Computed values

In experiments on LaNi (Cmcm), the formation enthalpy is -49.6 kJ/mol (298 K, high temperature calorimetry). When LaNi (Cmcm) is calculated with DFT (r2SCAN), the formation enthalpy is -0.27 eV/atom. In the lab, LiMnO2 (I41/amd) shows a formation enthalpy of -836.3 kJ/mol. When tetragonal lithium manganese(III) oxide is calculated with DFT (r2SCAN), the formation enthalpy is -2.19 eV/atom. We ran DFT (r2SCAN) on IrRbS2 (R-3m) and found that its formation enthalpy is -0.84 eV/atom. When Co3InN (Pm-3m) is calculated with DFT (r2SCAN), the formation enthalpy is 0.00 eV/atom. We ran DFT (r2SCAN) on Ba2O(SeO4) (C2/m) and found that its formation enthalpy is -2.09 eV/atom. When I6KNa2Y (R3) is calculated with r2SCAN+rVV10, the formation enthalpy is -1.55 eV/atom. When Ge3Mn5 (P6_3/mcm) is calculated with DFT (r2SCAN), the formation enthalpy is -0.19 eV/atom. When NbRhSn (F-43m) is calculated with DFT (r2SCAN), the formation enthalpy is -0.58 eV/atom. When CTh2 (Fd-3m) is calculated with DFT (r2SCAN), the formation enthalpy is -0.25 eV/atom. We ran hybrid DFT (HSE06) on O15Sr5Ta4 (P-3m1) and found that its formation enthalpy is -3.12 eV/atom. We ran r2SCAN+rVV10 on Cs3NbCl8 (P63mc) and found that its formation enthalpy is -1.97 eV/atom. When iron(III) tantalate (I4_1md) is calculated with r2SCAN+U, the formation enthalpy is -2.57 eV/atom.